crystal; space group; case; functional; speed of sound (shear waves, polycrystal) [km/s]; Debye temperature (elastic) [K]; measured
wurtzite ZnS; P63mc; +1.5% biaxial strain in the (0001) plane; PBEsol; 2.852; 352.0; "unstrained ZnS (F-43m): transverse speed of sound = 2.776 km/s (295 K, Voigt-Reuss-Hill average of measured elastic constants); unstrained ZnS (sphalerite, F-43m): Debye temperature = 310 K"
MgZnSe2; R-3m; +1% biaxial strain in the (0001) plane; PBEsol; 2.197; 272.5; -
ScAl2N3; P3m1; +1% uniaxial strain along [0001]; PBEsol; 4.217; 620.4; -
gallium aluminum nitride GaAlN2; P4/mmm; +1.2% isotropic strain within the (001) plane; PBEsol; 5.541; 875.7; -